Simulation summary

DFT (PBEsol) predicts that WC-type niobium mononitride (+1% uniaxial strain along [1-100]) has a cell volume per atom of 10.7 Å^3/atom. As measured, unstrained NbN (P-6m2) has a volume of 10.44 Å³/atom (diffraction). PET-MAD-S 1.6 (machine-learned potential) gives double perovskite TiLa2MgO6 (-1.5% biaxial strain in the (001) plane) an energy difference ΔE with respect to the unstrained lattice of 4.955 meV per atom and a mean in-plane normal stress in the tension-positive convention of -4.323 GPa. r2SCAN meta-GGA predicts that GaAlN2 (space group Pmc21) (-3% uniaxial strain along [010]) has a lowest zone-center optical phonon frequency (negative if imaginary) of 151.4 cm^-1, an average ε∞ of 4.739 and a long-wavelength index of refraction (isotropic average) of 2.177. When Al0.5Ga0.5N (alloy, P63mc) is measured, the electronic permittivity is 4.4 (film, in the basal plane, infrared ellipsometry). r²SCAN+D3(BJ) predicts that S (space group P3221) (+1.5% biaxial strain in the (0001) plane) has a hole effective mass mh* harmonically averaged over directions of 1.508 m0, an energy difference ΔE with respect to the unstrained lattice of 0.546 meV per atom and a mean in-plane normal stress in the tension-positive convention of 0.355 GPa. DFT (PBEsol) gives rhombohedral TiSnN2 (space group R-3m) (at 10 GPa) a volumetric change of -5.151 %. PBE+D3(BJ) gives InGaSSe (space group P-3m1) (+1.2% biaxial strain in the (0001) plane) a cell volume per atom of 25.6 Å^3/atom. mBJ gives monoclinic ordered InTe0.25Se0.375S0.375 (space group Cm) a hole effective mass mh* harmonically averaged over directions of 0.390 m0. revPBE+D3(BJ) predicts that monoclinic Bi4PO4I (space group C2/m) (-0.75% biaxial strain in the (001) plane) has a theoretical VBM–CBM gap of 0.25 eV. AM05 gives La2RuAlO6 (space group P4/mmm) (at 12 GPa) an average DOS within approximately ±0.2 eV of the Fermi level of 0.267 states/eV per atom. PET-OMAD-S (machine-learned potential) predicts that TaVN2 (space group P-6m2) (remark: without LO-TO splitting) has an ω_max(Γ) of 637 cm^-1. revPBE+D3(BJ) predicts that CuPt-ordered In0.5Ga0.5P (space group R3m) (+1.5% uniaxial strain along [0001]) (remark: without LO-TO splitting) has an ω_max(Γ) of 355 cm^-1. Experimentally, unstrained In0.5Ga0.5P (alloy, F-43m) has a highest zone-centre phonon of 372 cm⁻¹ (infrared transmission). r2SCAN meta-GGA gives α-lithium metaaluminate (-0.5% uniaxial strain along [0001]) an energy difference ΔE with respect to the unstrained lattice of 0.168 meV per atom and a longitudinal stress in uniaxial tension (+) or compression (−) of -1.353 GPa. DFT (PBEsol) predicts that monoclinic ordered Zr0.25Ti0.75MoSi2 (space group C2) has an average DOS within approximately ±0.4 eV of the Fermi level of 0.607 states/eV per atom. DFT (PBE) gives Co2NiSi6 (space group I4/mmm) (-1% uniaxial strain along [100]) a c lattice constant of 16.24 Å, a calculated density of 4.940 g/cm^3, an average distance from each atom to its closest neighbor of 2.309 Å, a shortest bond length from Si to its first coordination sphere of 2.295 Å, a maximum distance from Si to its first-shell neighbors of 2.347 Å and an average strain perpendicular to the loading direction of 0.314 %. PW91 gives hexagonal InV4C3 (space group P6_3/mmc) (+1.5% biaxial strain in the (0001) plane) an average DOS within approximately ±0.4 eV of the Fermi level of 0.533 states/eV per atom. SevenNet-l3i5 (machine-learned potential) predicts that hexagonal TiSiC2 (space group P6_3mc) (-4.5% uniaxial strain along [1-100]) has a cell volume per atom of 11.7 Å^3/atom.